Computed values

barium copper oxide BaCuO2 (space group Cmcm, #63) by r²SCAN -> maximum atomic magnetic moment μ_max 0.47 μ_B, saturation magnetization 0.00 T, energy gain of the FM state over the most stable alternative spin configuration -72 meV per magnetic atom
Fe4Ni15Al intermetallic (space group P4/mmm, #123) by r²SCAN -> maximum atomic magnetic moment μ_max 3.19 μ_B, saturation magnetization 1.20 T, magnitude of the spin polarization at the Fermi level 48 %, energy gain of the FM state over the most stable alternative spin configuration 7 meV per magnetic atom
V2Al intermetallic (space group Fmmm, #69) by r²SCAN (remark: the magnetic order is undecided) -> maximum atomic magnetic moment μ_max 0.52 μ_B, saturation magnetization 0.00 T, magnitude of the spin polarization at the Fermi level 0.00 %, energy gain of the FM state over the most stable alternative spin configuration -1 meV per magnetic atom
ScCrOS2 (space group Pnma, #62) by r²SCAN -> maximum atomic magnetic moment μ_max 2.44 μ_B, saturation magnetization 0.00 T, energy gain of the FM state over the most stable alternative spin configuration -2 meV per magnetic atom
V7Co intermetallic (space group Im-3m, #229) by r²SCAN -> maximum atomic magnetic moment μ_max 1.05 μ_B, saturation magnetization 0.10 T, magnitude of the spin polarization at the Fermi level 38 %, energy gain of the FM state over the most stable alternative spin configuration 39 meV per magnetic atom
ZnCrTi(PO4)3 (space group R3c, #161) by r2SCAN+U (remark: the magnetic order is undecided) -> maximum atomic magnetic moment μ_max 2.38 μ_B, saturation magnetization 0.16 T, energy gain of the FM state over the most stable alternative spin configuration 0.0 meV per magnetic atom
MgV2TeO7 (space group P-1, #2) by r²SCAN (remark: the magnetic order is undecided) -> maximum atomic magnetic moment μ_max 0.73 μ_B, saturation magnetization 0.17 T, energy gain of the FM state over the most stable alternative spin configuration 0.0 meV per magnetic atom
Fe2IrGa (space group F-43m) by r²SCAN -> maximum atomic magnetic moment μ_max 2.98 μ_B, saturation magnetization 1.30 T, magnitude of the spin polarization at the Fermi level 45 %, energy gain of the FM state over the most stable alternative spin configuration 128 meV per magnetic atom
Sc5Ga2Bi2 intermetallic (space group Cmce, #64) by r2SCAN+rVV10 (remark: the magnetic order is undecided) -> maximum atomic magnetic moment μ_max 0.19 μ_B, saturation magnetization 0.05 T, magnitude of the spin polarization at the Fermi level 29 %
Ce4Ge5Si2 (space group P2/m, #10) by r²SCAN (remark: the magnetic order is undecided) -> maximum atomic magnetic moment μ_max 0.89 μ_B, saturation magnetization 0.00 T, magnitude of the spin polarization at the Fermi level 0.00 %, energy gain of the FM state over the most stable alternative spin configuration -7 meV per magnetic atom
iron cobalt gallium boride Fe3Co3Ga2B (space group P-62m, #189) by r²SCAN -> maximum atomic magnetic moment μ_max 2.78 μ_B, saturation magnetization 1.42 T, magnitude of the spin polarization at the Fermi level 67 %, energy gain of the FM state over the most stable alternative spin configuration 38 meV per magnetic atom
NbFeGe (space group P-62m) by r2SCAN+rVV10 -> maximum atomic magnetic moment μ_max 2.44 μ_B, saturation magnetization 0.00 T, magnitude of the spin polarization at the Fermi level 0.00 %, energy gain of the FM state over the most stable alternative spin configuration -134 meV per magnetic atom
uranium hafnium carbide UHf4C5 (space group R-3m, #166) by r²SCAN -> maximum atomic magnetic moment μ_max 1.09 μ_B, saturation magnetization 0.00 T, magnitude of the spin polarization at the Fermi level 0.00 %, energy gain of the FM state over the most stable alternative spin configuration -6 meV per magnetic atom
Ta6Mo5Co (space group Immm) by r²SCAN -> maximum atomic magnetic moment μ_max 1.25 μ_B, saturation magnetization 0.00 T, magnitude of the spin polarization at the Fermi level 0.00 %, energy gain of the FM state over the most stable alternative spin configuration -21 meV per magnetic atom
calcium gadolinium selenide Ca4GdSe5 (space group I4/mmm, #139) by r²SCAN -> maximum atomic magnetic moment μ_max 7.08 μ_B, saturation magnetization 0.00 T, magnitude of the spin polarization at the Fermi level 0.00 %, energy gain of the FM state over the most stable alternative spin configuration -27 meV per magnetic atom
rubidium manganese oxide Rb2MnO4 (space group Pnma, #62) by r2SCAN+U (remark: the magnetic order is undecided) -> maximum atomic magnetic moment μ_max 0.82 μ_B, saturation magnetization 0.09 T, energy gain of the FM state over the most stable alternative spin configuration 0.0 meV per magnetic atom
nickel gallium arsenide Ni6GaAs (space group P4/mmm, #123) by r²SCAN (remark: the magnetic order is undecided) -> maximum atomic magnetic moment μ_max 0.12 μ_B, saturation magnetization 0.06 T, magnitude of the spin polarization at the Fermi level 50 %, energy gain of the FM state over the most stable alternative spin configuration 1 meV per magnetic atom
TbFe2B2 (space group I4/mmm) by r²SCAN (remark: 4f moments left out; the magnetic order is undecided) -> maximum atomic magnetic moment μ_max 1.63 μ_B, saturation magnetization 0.00 T, magnitude of the spin polarization at the Fermi level 0.00 %, energy gain of the FM state over the most stable alternative spin configuration 0.0 meV per magnetic atom
YFe10Si2 (space group C2/m) by r²SCAN -> maximum atomic magnetic moment μ_max 2.79 μ_B, saturation magnetization 1.68 T, magnitude of the spin polarization at the Fermi level 34 %, energy gain of the FM state over the most stable alternative spin configuration 145 meV per magnetic atom; vs experiment: YFe10Si2 (ThMn12 type, I4/mmm): saturation moment per atom = 1.082 μB (77 K)
NiV2Te2O10 (space group P-1) by r2SCAN+U -> maximum atomic magnetic moment μ_max 1.69 μ_B, saturation magnetization 0.00 T, energy gain of the FM state over the most stable alternative spin configuration -3 meV per magnetic atom
Mn3O2F4 (space group P4_2/mnm, #136) by r2SCAN+U -> maximum atomic magnetic moment μ_max 4.25 μ_B, saturation magnetization 0.00 T, energy gain of the FM state over the most stable alternative spin configuration -16 meV per magnetic atom
Fe4Zn5 intermetallic (space group I4/mmm, #139) by r²SCAN -> maximum atomic magnetic moment μ_max 2.81 μ_B, saturation magnetization 1.07 T, magnitude of the spin polarization at the Fermi level 30 %, energy gain of the FM state over the most stable alternative spin configuration 15 meV per magnetic atom
CdI2-type MnO2 by r2SCAN+U -> maximum atomic magnetic moment μ_max 2.71 μ_B, saturation magnetization 1.05 T, energy gain of the FM state over the most stable alternative spin configuration 1 meV per magnetic atom; vs experiment: MnO2 (P42/mnm): ordered moment = 2.34 μB (for Mn)
yttrium germanide Y2Ge (space group P-62m, #189) by r2SCAN+rVV10 -> maximum atomic magnetic moment μ_max 0.48 μ_B, saturation magnetization 0.30 T, magnitude of the spin polarization at the Fermi level 74 %, energy gain of the FM state over the most stable alternative spin configuration 35 meV per magnetic atom